Calculated properties

[PBEsol] LuScGa2O6 (#164) (remark: doubtful): calculated energy gap = 2.7 eV
[HSE06] LaMn2Ir2As12 (C2/m): calculated energy gap = 0.0 eV
[r²SCAN+D3(BJ)] monoclinic indium monoselenide: calculated energy gap = 1.3 eV; vs experiment: InSe (phase not stated): band gap = 1.27 eV (single crystal, n-type, long-wavelength photoresponse cut-off, photocurrent spectrum cut-off)
[MS2] CsTlTiF6 (#156): calculated energy gap = 4.4 eV
[HSE06@PBE] CdTeMoO6 (#113): calculated energy gap = 4.5 eV; vs experiment: band gap = 3.59 eV (tetragonal)
[HSE06+D3(BJ)] zircon-type thorium germanate(110) surface, 12.8 Å thick film: calculated energy gap = 5.2 eV
[PBE] ScIn2N3(100) surface (#36), 16.0 Å thick film: calculated energy gap = 1.1 eV
[PBE] ordered Sn0.5Si0.5O2(010) surface (#65), 12.9 Å thick film: calculated energy gap = 1.5 eV
[PBEsol] CSi7(010) surface (#8), 3.6 Å thick film: calculated energy gap = 0.7 eV
[MS2] GeBi2Te4 (#160): calculated energy gap = 0.3 eV; vs experiment: GeBi2Te4 (R-3m): band gap = 0.23 eV
[HSE06@PBE] ordered GeS0.5Se0.5 (#11): calculated energy gap = 1.5 eV; vs experiment: GeS0.5Se0.5 (alloy, Pnma): band gap = 1.38 eV (polarised absorption and photoreflectance)
[mBJ] La4P3N (#221): calculated energy gap = 0.3 eV
[PBEsol] GeSb2Se2Te2(0001) surface (#166), 13.0 Å thick film: calculated energy gap = 0.4 eV
[WC] LaMnRuSi2(100) surface (#119), 6.1 Å thick film: calculated energy gap = 0.0 eV
[HSE06@PBE] scotlandite (lead sulfite): calculated energy gap = 4.4 eV
[HSE06] zinc-blende boron phosphide (#216) (remark: doubtful: the k-points may have missed a band edge, or a crossing of bands): calculated energy gap = 2.3 eV; vs experiment: band gap = 2.2 eV (powder, optical spectroscopy)
[PBE+D4] gold(III) oxide(010) surface (#43), 9.6 Å thick film: calculated energy gap = 0.2 eV
[LDA] Cd3STe2(100) surface (#119), 9.1 Å thick film: calculated energy gap = 1.1 eV
[WC] diamond cubic Si (Fd-3m): calculated energy gap = 0.5 eV; vs experiment: band gap = 1.1 eV (bulk)
[PBEsol] ScAl2InN4 (#166): calculated energy gap = 1.4 eV
[r2SCAN] MoTa2VO8 (#8): calculated energy gap = 0.2 eV
[r2SCAN] Mn3Sn (P63/mmc), (0001) surface, 6.4 Å film: calculated energy gap = 0.0 eV
[LAK] Al5As2Sb3 (I-4m2), (100) surface, 6.3 Å film (remark: doubtful: the gap is so narrow that the bands may be crossed or inverted): calculated energy gap = 0.1 eV
[PBEsol] Sn3S2Se4, sheet: calculated energy gap = 0.9 eV